crystal	space group	system	functional	result	experimental value
Nb	Im-3m	(001) biaxial strain, ε = +1%	SG4	DOS near E_F (about ±0.2 eV) 1.518 states/eV per atom; mean Fermi speed 5.583 10⁵ m/s; direction-averaged ω_p 9.297 eV; free-carrier plasma energy in the ab plane 9.231 eV; free-carrier plasma energy in the c direction 9.428 eV; orientation-averaged ρλ product 3.870 10⁻¹⁶ Ω m²	unstrained Nb (Im-3m): plasma energy 7.21 eV (from infrared Drude fit, optical), product of resistivity and mean free path 3.7 10⁻¹⁶ Ω m² (the empirical constant of Goodman and Kuhn)
Sc3Ru2Pt	Cmmm	-	WC	DOS near E_F (about ±0.2 eV) 0.447 states/eV per atom	-
Hf2ZrAlC4	Pmmm	-	DFT-r2SCAN	DOS near E_F (about ±0.2 eV) 0.381 states/eV per atom	-
Ga2AlAsSb2	I-4m2	-	WC	DOS near E_F (about ±0.2 eV) 0.370 states/eV per atom	-
IrAl2	P-62m	-	DFT (LDA)	DOS near E_F (about ±0.2 eV) 0.236 states/eV per atom	-
Ta3As	Pm-3n	-	DFT-HSE06	DOS near E_F (about ±0.2 eV) 0.320 states/eV per atom; Voigt–Reuss–Hill shear modulus 98.99 GPa; VRH Young's modulus 255.7 GPa; stiffness matrix element C11 390.7 GPa; stiffness matrix element C12 110.9 GPa; stiffness matrix element C44 78.30 GPa	-
MgZrIrCo	F-43m	-	WC	DOS near E_F (about ±0.2 eV) 0.346 states/eV per atom; mean Fermi speed 3.374 10⁵ m/s	-
LaZn3Al	I4mm	-	WC	DOS near E_F (about ±0.2 eV) 0.443 states/eV per atom	-